- TaVO5 (I4mm): HSE06 calculated band gap Eg 1.37 eV
- KLaTi2O6 (Amm2, #38), at a pressure of 4 GPa: LDA calculated band gap Eg 1.81 eV
- WSSe, sheet, +3.2% biaxial strain in its plane: GFN1-xTB (tight binding) calculated band gap Eg 1.42 eV
- Ag3Co (Imm2, #44): LDA calculated band gap Eg 0.00 eV
- Ge2SeTe, 2D slab: PBE0@PBE calculated band gap Eg 1.44 eV
- 4H-SiC, under biaxial strain of +1.5% in the (0001) plane: GW (G0W0@PBEsol) calculated band gap Eg 3.09 eV [experiment: unstrained SiC (4H polytype, P63mc): band gap 3.26 eV]
- Ru2Cl5Br (Amm2, #38), under biaxial strain of -1.5% in the (001) plane: rev-vdW-DF2 calculated band gap Eg 0.00 eV
- GaAl3N4 (P3m1, #156), -1.6% [0001] uniaxial strain: WC calculated band gap Eg 3.36 eV [experiment: Al0.75Ga0.25N (alloy, wurtzite, P63mc): band gap 5.25 eV (film, 300 K, deep-UV photoluminescence)]
- Hf3GeO8 (P2/m, #10): PBEsol calculated band gap Eg 2.53 eV
- TiWO5 (I4mm, #107): HSEsol calculated band gap Eg 1.96 eV
- AgIO3 (P6_3, #173): PBEsol calculated band gap Eg 2.03 eV [experiment: AgIO3 (Pca21): band gap 3.4 eV (approximate value)]
- Hf3Zr3C2N2 (Pm, #6), under biaxial strain of +1.6% in the (010) plane: PBE calculated band gap Eg 0.00 eV
- Zr3Ti3CrN7 (Cm): r²SCAN calculated band gap Eg 0.00 eV
- In2NAs (R3m, #160), under biaxial strain of -2% in the (0001) plane: r²SCAN calculated band gap Eg 0.00 eV
- HfSi5N8 (Pm, #6): PBEsol calculated band gap Eg 2.90 eV
- α-Bi, -3% [1-100] uniaxial strain: PW91 calculated band gap Eg 0.00 eV [experiment: unstrained Bi (R-3m): smallest direct gap 0.01 eV (0 K, L-point gap of a semimetal, indirect band overlap)]
- Mg4Zn4S5Se3 (R3m), -3% biaxial strain in the (0001) plane: PBEsol calculated band gap Eg 1.75 eV
- Ga2PAs (P-4m2, #115): PBE0@PBE calculated band gap Eg 2.29 eV [experiment: Ga2PAs (alloy, F-43m): band gap 2.0 eV (300 K)]
- LaYO3 (P-3m1), +1% biaxial strain in the (10-10) plane: HSE06@PBE calculated band gap Eg 5.74 eV
- HfZr2GeO8 (Pmm2, #25): HSEsol calculated band gap Eg 2.21 eV
- rock-salt MgS (Fm-3m, #225), at a pressure of 10 GPa: GW (G0W0@PBE) calculated band gap Eg 4.44 eV
- low cristobalite (SiO2), +2% strain along [110], no Poisson relaxation: revTPSS calculated band gap Eg 5.81 eV [experiment: unstrained SiO2 (α-quartz, P3121): band gap 8.9 eV]
- Mg3Zn5O8 (P3m1, #156), P3m1 configuration, 12% heteroatomic pairs: PBE calculated band gap Eg 1.18 eV
- Mg2Zn2SeTe3 (Fmm2, #42), -1% [100] uniaxial strain: HSE06@PBE calculated band gap Eg 2.28 eV
- anatase-type SnO2 (I4_1/amd, #141): PBE0 calculated band gap Eg 4.04 eV [experiment: SnO2 (rutile, P42/mnm): band gap 3.59 eV (direct forbidden)]
- GaAlN2 (P3m1, #156): PW91 calculated band gap Eg 2.92 eV
- kappa-Fe3AlC: PBE+D2 calculated band gap Eg 0.00 eV
- In2ScAlN4 (Cm, #8), +1% [100] uniaxial strain: r²SCAN calculated band gap Eg 1.64 eV
- GaAsP2S6 (P2_1, #4), in the GaAsP2Se6 lattice: LDA calculated band gap Eg 0.88 eV
- Ge2Si (P3m1, #156): PBE calculated band gap Eg 0.00 eV
- ilmenite-type LiNbO3 (R-3): HSE06@PBE calculated band gap Eg 5.84 eV [experiment: LiNbO3 (R3c): optical gap 3.85 eV (optical absorption)]
- Li3AlH6 (R-3, #148), +1% [0001] uniaxial strain: PBEsol calculated band gap Eg 3.31 eV